First-principles data

Measurements on SnSe2 (P-3m1) find a volume of 25.64 Å³/atom (diffraction). Calculations on 1T-SnSe2 (space group P-3m1) with r2SCAN+rVV10 yield a mean atomic volume of 26 Å3/atom.